DFT results

We ran PBEsol+D3 on Na3SbS4 in I-43m and found that its computed band gap is 1.87 eV. We ran CHGNet 0.3.0 (machine-learned potential) on lead titanate in Pm-3m, no. 221 (at 20 GPa) (remark: without LO-TO splitting) and found that its highest zone-center phonon is 572 cm-1. In the lab, PbTiO3 (tetragonal, P4mm) at ambient pressure shows a highest zone-centre phonon of 794 cm⁻¹ (single crystal, A1(LO3) mode, Raman). When ordered ReS1.5Te0.5 in P3m1, no. 156 is calculated with PBE+D3(BJ), the density is 8.916 g/cm³, the mean distance to the nearest neighbour is 2.442 Å, the lattice constant a is 3.220 Å, the lattice constant c is 12.36 Å and the mean distance from the Re site to its 6 nearest neighbours is 2.479 Å. We ran PET-MAD-S 1.6 (machine-learned potential) on breithauptite (NiSb) in P63/mmc (+2% biaxial strain in the (0001) plane) and found that its lowest optical phonon at the zone centre (negative if imaginary) is 118.6 cm⁻¹. We ran DFT-PBE on 2H-CuInO2 in P63/mmc (+3.6% biaxial strain in the (0001) plane) (remark: without LO-TO splitting) and found that its highest zone-center phonon is 668 cm-1. As measured, unstrained CuInO2 (3-layer polytype, R-3m) has a highest zone-centre phonon of 678 cm⁻¹ (powder, Raman). We ran revPBE on a sheet of NbSe2 (+2.4% uniaxial strain in its plane, at right angles to a shortest lattice vector) and found that its work function is 5.47 eV. We ran DFT-PBEsol on PbZn4SeTe4 in R3m and found that its computed band gap is 0.34 eV. We ran PET-OMat-S (machine-learned potential) on TlGaSb2 in P4/mmm (remark: doubtful: it relaxed to a cell whose proportions differ from the given one's by over 8%) and found that its volume is 27.7 Å³/atom. We ran SevenNet-0 (machine-learned potential) on GdScO3 in P3m1 and found that its volume is 13.0 Å³/atom. As measured, GdScO3 (Pnma) has a volume of 12.47 Å³/atom (diffraction). When the tantalum niobium titanium carbide Ta2Nb3TiC6 in Pm, no. 6 (-3.6% uniaxial strain along [010]) is calculated with DFT-PBEsol, the density of states within about 0.4 eV of the Fermi level is 0.334 states/eV per atom, the energy relative to the unstrained cell is 24.51 meV/atom and the uniaxial stress, positive in tension is -19.93 GPa. When AuPSn2O6 in Pmm2, no. 25 is calculated with DFT-PBEsol, the volume is 12.9 Å³/atom. We ran DFT (r2SCAN) on PdPtGeSi in P2_1/m, no. 11 and found that its shortest distance from Si to its first shell of neighbours is 2.408 Å and its longest distance from Si to its first shell of neighbours is 2.588 Å. When iron palladium in R-3m, no. 166 is calculated with DFT-PBEsol, the lattice constant a is 2.674 Å, the lattice constant c is 12.86 Å, the density is 10.15 g/cm³, the mean distance to the nearest neighbour is 2.641 Å and the shortest distance from Pd to another atom is 2.641 Å. We ran GFN1-xTB (tight binding) on wurtzite InP in P63mc and found that its elastic constant C44 is 20.34 GPa, its Poisson's ratio (Hill average) is 0.333, its Vickers hardness (empirical estimate) is 3.828 GPa, its longitudinal speed of sound in a polycrystal is 4.731 km/s, its transverse speed of sound in a polycrystal is 2.365 km/s and its elastic Debye temperature is 264.2 K. Experiment gives InP (F-43m) a longitudinal speed of sound of 5.13 km/s. Experiment gives InP (cubic, F-43m) a Knoop hardness of 535 kgf/mm² (298 K). Experiment gives InP (zincblende, F-43m) a Poisson's ratio of 0.37 (single crystal, 300 K, stress and strain within (111) plane, derived from measured elastic constants, ultrasound velocity), a transverse speed of sound of 3.1 km/s (300 K) and a Debye temperature of 321 K (300 K). We ran DFT-PBEsol on the lanthanum yttrium telluride LaYTe3 in P3m1, no. 156 and found that its formation energy is -1.34 eV/atom. We ran DFT-PBE on ordered YSc1.5Al0.5N3 in C2/m, no. 12 (at 15 GPa) and found that its lattice constant a is 5.531 Å, its lattice constant b is 9.490 Å, its lattice constant c is 5.510 Å, its density is 5.185 g/cm³, its mean distance to the nearest neighbour is 2.171 Å and its shortest distance from N to its first shell of neighbours is 2.108 Å. When intermetallic TaW7 in C2/m, no. 12 (-1.5% biaxial strain in the (001) plane) is calculated with PET-MAD-S 1.6 (machine-learned potential), the volume is 15.9 Å³/atom. When RuSr2O2S2 in I4/mmm, no. 139 (-1.5% biaxial strain in the (110) plane) is calculated with WC, the computed band gap is 0.00 eV. When intermetallic CeAuSn in P6_3mc, no. 186 (+1% uniaxial strain along [0001]) is calculated with DFT-PBEsol, the mean transverse strain is -0.239 %. When ZrSi7C8 in P3m1, no. 156 is calculated with DFT (LDA), the hole mass (harmonic mean over directions) is 0.926 m_e. We ran HSE06@PBE on the magnesium zinc oxide MgZn2O3 in Cm, no. 8 and found that its computed band gap is 3.07 eV. Measurements on MgZn2O3 (alloy, P63mc) find a band gap of 3.99 eV (film, optical transmission). We ran GW (G0W0@PBE) on Cs3Sb in Fm-3m (at 2 GPa) and found that its computed band gap is 1.50 eV. When Cs3Sb (cubic, approximately NaTl type) is measured, the band gap is 1.6 eV (p-type). We ran DFT (r2SCAN) on the hafnium niobium molybdenum carbide Hf2Nb2Mo2C5 in Cm, no. 8 (-0.8% biaxial strain in the (001) plane) and found that its volume is 12.1 Å³/atom. We ran PBE+U on Ba2CrAlO5 in Imma and found that its volume is 14.4 Å³/atom.